PBE gives a Mo_Zr center in orthorhombic ordered Zr0.25Ti0.75N (Cmmm, #65) (site fraction 1/4) a lattice constant a of 6.119 Å, a lattice constant b of 8.654 Å, a lattice constant c of 3.061 Å, a mean distance from the doped site to its 6 nearest neighbours of 2.210 Å and a change in volume per atom of -1.230 %.
PBE+D3(BJ) predicts that O substituting for Cl in ZrPCl (P3m1) (under +2.4% of biaxial strain in the (0001) plane, 1 in 9) has a lattice constant a of 3.744 Å, a lattice constant c of 5.816 Å, a mean distance from the doped site to its 3 nearest neighbours of 2.119 Å and a change in volume per atom of -0.873 %.
PBE predicts that P substituting for Se (site 1 of 2) in KNaLi2Se2 (P4mm) (under +1% of biaxial strain in the (001) plane, 6.25% P) has a lattice constant a of 4.409 Å, a lattice constant c of 7.112 Å, a mean distance from the doped site to its 4 nearest neighbours of 2.630 Å and a change in volume per atom of 0.029 %.
r2SCAN+D3(BJ) predicts that monoclinic HfSSe (P21/m, #11) has a lattice constant a of 6.086 Å, a lattice constant b of 3.684 Å, a lattice constant c of 6.370 Å, a density of 6.732 g/cm³, a mean distance to the nearest neighbour of 2.571 Å and a β of the conventional cell of 90.75 °.
PBEsol gives an In_Sn center in rhombohedral SnZnSeTe (R3m, #160) (site fraction 1/7) a lattice constant a of 4.080 Å, a lattice constant c of 20.11 Å, a mean distance from the doped site to its 3 nearest neighbours of 2.940 Å and a change in volume per atom of -2.542 %.
LDA gives an Al_Zn center (site 2 of 2) in 4H-ZnS (6.25% Al doping, +0.5% biaxial strain in the (0001) plane) a lattice constant a of 3.766 Å, a lattice constant c of 12.18 Å, a mean distance from the doped site to its 4 nearest neighbours of 2.282 Å and a change in volume per atom of 0.124 %.
PBE predicts that Si-II has a lattice constant a of 4.803 Å, a lattice constant c of 2.673 Å, a density of 3.025 g/cm³, a mean distance to the nearest neighbour of 2.493 Å and a shortest distance between two atoms of 2.493 Å. When Si (cubic, Fd-3m) is measured, the density is 2300 kg/m³.
r2SCAN predicts that monoclinic ordered NbAs1.5P0.5 (Cm, #8) has a lattice constant a of 9.244 Å, a lattice constant b of 3.381 Å, a lattice constant c of 7.788 Å, a density of 6.889 g/cm³, a mean distance to the nearest neighbour of 2.585 Å and a β of the conventional cell of 119.0 °.
PBE gives In substituting for Ge (site 2 of 2) in GeSi4 (Cm) (1 in 6) a lattice constant a of 13.05 Å, a lattice constant b of 3.915 Å, a lattice constant c of 9.618 Å, a mean distance from the doped site to its 4 nearest neighbours of 2.559 Å and a change in volume per atom of 1.468 %.
PBE predicts that HfZr2N3 (P-3m1) has a lattice constant a of 3.235 Å and a lattice constant c of 7.931 Å.
r2SCAN gives rhombohedral ordered Ge2.5Si0.5N4 (R-3m, #166) a lattice constant a of 5.761 Å and a lattice constant c of 14.09 Å.
PBEsol predicts that Cd substituting for In in InGa3Al2N6 (P-4m2) (1 in 4) has a lattice constant a of 3.193 Å, a lattice constant c of 13.75 Å, a mean distance from the doped site to its 4 nearest neighbours of 2.190 Å and a change in volume per atom of 0.088 %.
PBEsol predicts that orthorhombic IrNiSi2 (Pmm2, #25) has a lattice constant a of 2.903 Å, a lattice constant b of 3.468 Å, a lattice constant c of 4.929 Å, a density of 10.27 g/cm³, a mean distance to the nearest neighbour of 2.357 Å and a shortest distance between two atoms of 2.297 Å.
PBE+D3(BJ) predicts that hexagonal NbSe2 (P63/mmc, #194) has a lattice constant a of 3.422 Å, a lattice constant c of 24.29 Å, a density of 6.762 g/cm³, a mean distance to the nearest neighbour of 2.594 Å and a mean spacing of the layers of 6.073 Å. As measured, it has a = 3.44, c = 25.24 Å (4H, phase reported at Nb excess x 0.05-0.17). As measured, NbSe2 (2H, P63/mmc) has a density of 6.3 g/cm³.
PBEsol gives monoclinic ordered Ga0.125Al0.875N (Pm, #6) a lattice constant a of 7.371 Å, a lattice constant b of 3.122 Å, a lattice constant c of 7.373 Å and a β of the conventional cell of 94.30 °.
PBEsol gives trigonal ordered In0.5Ga0.5Sb (P3m1, #156) a lattice constant a of 4.444 Å, a lattice constant c of 7.337 Å, a density of 5.665 g/cm³, a mean distance to the nearest neighbour of 2.694 Å and a shortest distance between two atoms of 2.655 Å.
r2SCAN gives orthorhombic ordered Zr0.2Ti0.8N (Immm, #71) a lattice constant a of 3.049 Å, a lattice constant b of 4.330 Å, a lattice constant c of 15.29 Å, a density of 5.804 g/cm³, a mean distance to the nearest neighbour of 2.126 Å and a shortest distance between two atoms of 2.116 Å.
r2SCAN gives a vanadium dopant on a Ti site in tetragonal ordered Hf0.25Zr0.5Ti0.25O2 (I-4, #82) (site fraction 1/4) a lattice constant a of 5.025 Å, a lattice constant c of 10.45 Å, a mean distance from the doped site to its 4 nearest neighbours of 1.826 Å and a change in volume per atom of -0.011 %.
PBEsol gives a (111)-cut slab of Ni (slab thickness of about 10 Å) a lattice constant a of 2.451 Å, a mean distance to the nearest neighbour of 2.435 Å and a height between the outermost atoms of 7.953 Å.
PBEsol predicts that a Mg_In center in hexagonal ordered InGa0.5Al0.5O3 (P-6m2, #187) (Mg doping level: 25%) has a lattice constant a of 3.280 Å, a lattice constant c of 11.88 Å, a mean distance from the doped site to its 6 nearest neighbours of 2.138 Å and a change in volume per atom of -1.631 %.
PBE+D3(BJ) predicts that a Br_I center (site 1 of 2) in beta-BiI (C2/m, #12) (site fraction 1/12) has a lattice constant a of 14.56 Å, a lattice constant b of 4.342 Å, a lattice constant c of 10.55 Å, a mean distance from the doped site to its 2 nearest neighbours of 2.943 Å and a change in volume per atom of -0.739 %.
PBEsol gives an Al_Mn center in cubic KMnF3 (site fraction 1/8) a lattice constant a of 4.154 Å, a mean distance from the doped site to its 6 nearest neighbours of 1.838 Å and a change in volume per atom of -0.745 %.
PBEsol predicts that an As_Ge center in tetragonal ordered Sn0.5Ge0.5 (I-4m2, #119) (6.25% As doping, +1.5% biaxial strain in the (001) plane) has a lattice constant a of 4.385 Å, a lattice constant c of 6.060 Å, a mean distance from the doped site to its 4 nearest neighbours of 2.715 Å and a change in volume per atom of 0.484 %.
r2SCAN predicts that a Ge_In center in tetragonal ordered Al0.25In0.5Ga0.25As (P-42m, #111) (site fraction 1/8) has a lattice constant a of 5.867 Å, a lattice constant c of 5.908 Å, a mean distance from the doped site to its 4 nearest neighbours of 2.533 Å and a change in volume per atom of -0.341 %.
r2SCAN+D3(BJ) predicts that a Zr_Hf center in trigonal HfTaTe4 (P-3m1, #164) (site fraction 1/4) has a lattice constant a of 3.827 Å, a lattice constant c of 13.58 Å, a mean distance from the doped site to its 6 nearest neighbours of 2.873 Å and a change in volume per atom of -0.085 %.
PBE predicts that a Bi_Sn center in rhombohedral PbSnSeTe (R3m, #160) (site fraction 1/7) has a lattice constant a of 4.468 Å, a lattice constant c of 22.20 Å and a mean distance from the doped site to its 6 nearest neighbours of 3.103 Å.
PBE gives AlB2-type TiB2 (P6/mmm) a lattice constant a of 3.032 Å, a lattice constant c of 3.226 Å, a density of 4.492 g/cm³, a mean distance to the nearest neighbour of 1.961 Å and a mean distance from Ti to its 12 nearest neighbours of 2.381 Å. When it is measured, a = 3.025, c = 3.226 Å (X-ray powder diffraction) and the density is 4.52 g/cm³ (hexagonal, theoretical density).
PBE+D3(BJ) gives monoclinic Hf2TiS6 (C2/m, #12) a lattice constant a of 12.93 Å, a lattice constant b of 3.537 Å, a lattice constant c of 8.355 Å, a density of 5.368 g/cm³, a mean distance to the nearest neighbour of 2.476 Å and a β of the conventional cell of 104.7 °.
PBEsol predicts that In2NAs (R3m) has a lattice constant a of 3.858 Å and a lattice constant c of 19.77 Å.
PBE gives a Ga_Si center (next to 2 Nb, 5 Si and 3 W) in monoclinic NbWSi4 (C2/m, #12) (Ga doping level: 4.17%) a lattice constant a of 8.707 Å, a lattice constant b of 3.256 Å, a lattice constant c of 6.523 Å, a mean distance from the doped site to its 10 nearest neighbours of 2.690 Å and a change in volume per atom of 0.587 %.
PBE gives damiaoite (PtIn2) a lattice constant a of 6.468 Å, a density of 10.43 g/cm³, a mean distance to the nearest neighbour of 2.801 Å and a shortest distance between two atoms of 2.801 Å. When PtIn2 (Fm-3m) is measured, a = 6.35 Å (C1 (fluorite or antifluorite type)) and the density is 10.94 g/cm³ (damiaoite, given as specific gravity).
PBEsol gives tetragonal ordered Cd0.5Zn0.5Se (P-4m2, #115) (at a (001) biaxial strain of +3%) a lattice constant a of 4.243 Å and a lattice constant c of 5.693 Å.